Calculated properties

DD-RSH-CAM gives AuSiAs (R3m, No. 160) (-3% uniaxial deformation along [11-20]) a theoretical smallest direct gap of 1.808 eV. HISS predicts that NbPt3 (Fmmm, No. 69) has a volume of 15.3 Å³ per atom. In the lab, NbPt3 (P21/m) shows a volume of 15.35 Å³/atom (diffraction). r²SCAN+SOC predicts that HfTi2Al4 (I4/mmm, No. 139) has a formation energy of -0.44 eV per atom. B3LYP predicts that PbB2Se4 (I422, No. 97) has a theoretical band gap of 3.02 eV. MACE-MPA-0 (machine-learned potential) predicts that LiGeP2 (I-42d, No. 122) (remark: doubtful: the cell is unstable against strain in DFT) has a bulk modulus of 48 GPa. HSE06 predicts that Sc2SnSe4 (C2/m, No. 12) has a formation energy of -1.48 eV per atom. r²SCAN+D3(BJ) gives ordered HfTe1.5Se0.5 (Cm, No. 8) a volume of 29.6 Å³ per atom. r2SCAN predicts that BaRh2O6 (P-31m, No. 162) (remark: without LO-TO splitting) has a highest zone-center phonon of 672 cm⁻¹. r²SCAN+rVV10 gives NiCu2 (P-3m1, No. 164) a formation energy of 0.02 eV per atom. LDA predicts that Pd3Ag (Pm-3m) has a density of states within about 0.2 eV of the Fermi level of 1.066 states/eV per atom. r2SCAN predicts that InGa3N3As (Cm, No. 8) (remark: without LO-TO splitting) has a highest zone-center phonon of 616 cm⁻¹. PBEsol+SOC gives HfV2PtS8 (C2/m) a density of states within about 0.4 eV of the Fermi level of 0.454 states/eV per atom, a largest spin moment on one atom of 0.943 μB and a largest orbital moment on one atom, in size of 0.020 μB. PET-OMat-S+D3(BJ) (machine-learned potential) gives lithium metathioborate (I-42d, No. 122) a volume of 14.2 Å³ per atom. BEEF-vdW predicts that CrB-type calcium monosilicide (-3% uniaxial deformation along [100]) has a density of states within about 0.2 eV of the Fermi level of 0.441 states/eV per atom, a mean Fermi velocity of 3.918 10⁵ m/s, a Drude plasma energy (mean over directions) of 3.016 eV, a resistivity times mean free path, ρλ (mean over directions) of 25.63 10⁻¹⁶ Ω m², an energy relative to the unstrained cell of 5.732 meV/atom and a uniaxial stress, positive in tension of -2.514 GPa. r2SCAN gives Cu3AsSe4 (P-43m, No. 215) a bulk modulus of 69 GPa. r2SCAN predicts that germanium (Cmcm, No. 63) has a density of 6.257 g/cm³, a mean distance to the nearest neighbour of 2.741 Å, a lattice constant a of 2.955 Å, a lattice constant b of 7.153 Å, a lattice constant c of 3.648 Å and a mean distance from the Ge site to its 8 nearest neighbours of 2.825 Å. As measured, Ge (fcc, Fd-3m) has a density of 5.32 g/cm³ (293 K). AM05 gives AuB (P4/nmm) a density of states within about 0.2 eV of the Fermi level of 0.316 states/eV per atom and a mean Fermi velocity of 6.100 10⁵ m/s. rVV10 predicts that IrClBr3 (Cc, No. 9) (remark: doubtful; without LO-TO splitting) has a highest zone-center phonon of 318 cm⁻¹. LDA gives Zr2TiAu (P4/mmm, No. 123) a volume of 18.8 Å³ per atom. HSEsol predicts that Mg2Os2P (P4/mbm, No. 127) has a density of states within about 0.2 eV of the Fermi level of 0.154 states/eV per atom. HSE06 predicts that BaLaS2F (P4/nmm, No. 129) (ε_biax = +1% in the (100) plane) (remark: without LO-TO splitting) has a highest zone-center phonon of 371 cm⁻¹. PET-OMAD-S (machine-learned potential) gives ScZrN (P-6m2, No. 187) a shear modulus (Hill average) of 61.42 GPa, a Young's modulus (Hill average) of 156.9 GPa, an elastic constant C11 of 263.9 GPa, an elastic constant C12 of 82.20 GPa, an elastic constant C13 of 43.32 GPa and an elastic constant C33 of 207.6 GPa. HSE06 gives TiW3B4 (Pmm2, No. 25) a density of states within about 0.2 eV of the Fermi level of 0.263 states/eV per atom. HSE06 predicts that Rb2CaCl2I2 (I4/mmm, No. 139) (ε_biax = -1% in the (001) plane) has a theoretical band gap of 5.23 eV.